{"formula": "trigonal Cd2STe", "sg": "P3m1", "case": "+2% biaxial strain in the (0001) plane", "xc": "r2SCAN meta-GGA", "remark": "without LO-TO splitting", "top optical phonon [cm⁻¹]": 251}
{"formula": "HgZnBr4", "case": "isolated sheet", "xc": "DFT (PBE)", "electron affinity [eV]": 4.71}
{"formula": "NbRu3O8", "sg": "R-3", "case": "-3.6% uniaxial strain along [1-100]", "xc": "MACE-MPA-0 (machine-learned potential)", "energy relative to the unstrained cell [meV/atom]": 8.818, "uniaxial stress, positive in tension [GPa]": -7.652}
{"formula": "tetragonal RbZr2PCl6", "sg": "P4/mmm", "xc": "DFT-LDA", "calculated band gap [eV]": 0.00}
{"formula": "monoclinic WMoO6", "sg": "P21/c", "xc": "DFT (PBE)", "remark": "doubtful: it includes the strain energy of another functional's geometry", "energy of formation [eV per atom]": -1.97}
{"formula": "rhombohedral Ga5PAs4", "sg": "R3m", "case": "+1% biaxial strain in the (0001) plane", "xc": "r2SCAN meta-GGA", "hole mass (harmonic mean over directions) [m_e]": 0.140}
{"formula": "TaZn2", "sg": "Fd-3m", "case": "-0.5% uniaxial strain along [111]", "xc": "DFT (PBE)", "lattice constant a [Å]": 7.092, "density [g/cm³]": 11.61, "mean distance to the nearest neighbour [Å]": 2.646, "shortest distance from Zn to its first shell of neighbours [Å]": 2.502, "longest distance from Zn to its first shell of neighbours [Å]": 2.513, "mean transverse strain [%]": 0.126}
{"formula": "CdZnSn2O6", "sg": "R3", "case": "-1.6% biaxial strain in the (0001) plane", "xc": "PET-OMAD-S (machine-learned potential)", "energy relative to the unstrained cell [meV/atom]": 6.216, "mean in-plane stress, positive in tension [GPa]": -5.191}
{"formula": "cubic SrHfO3", "sg": "Pm-3m", "case": "-1.6% uniaxial strain along [110]", "xc": "HSE06@PBE", "calculated smallest direct gap [eV]": 5.707, "lab value": "SrHfO3 (Pnma): band gap = 6.1 eV (film, spectroscopic ellipsometry)"}
{"formula": "hexagonal MnS", "sg": "P63/mmc", "case": "on the lattice of MnSe", "xc": "DFT (PBEsol)", "mean distance to the nearest neighbour [Å]": 2.606, "mean distance from the S site to its 6 nearest neighbours [Å]": 2.607}
{"formula": "cubic Mn3O4", "xc": "SevenNet-0 (machine-learned potential)", "volume [Å³ per atom]": 11.9, "lab value": "Mn3O4 (I41/amd): volume = 11.21 Å³/atom (diffraction)"}
{"formula": "tetragonal Fe4Co3Pt", "sg": "P4/mmm", "xc": "DFT (PBEsol)", "net moment [μB per atom]": 2.10}
{"formula": "orthorhombic HfZrNb2N4", "sg": "Pmm2", "case": "+1% biaxial strain in the (001) plane", "xc": "optB88-vdW", "density of states within about 0.2 eV of the Fermi level [states/eV per atom]": 0.435}
{"formula": "rhombohedral LuIn2GaO6", "sg": "R3", "xc": "DFT-LDA", "mean electron mass [electron masses]": 0.26}
{"formula": "rhombohedral NbGe2Sb", "sg": "R3m", "xc": "MACE-MPA-0 (machine-learned potential)", "volume [Å³ per atom]": 21.1}
{"formula": "HfZr2TiO8", "sg": "P-42m", "case": "-1.5% uniaxial strain along [001]", "xc": "DFT (PBEsol)", "mean transverse strain [%]": 0.433}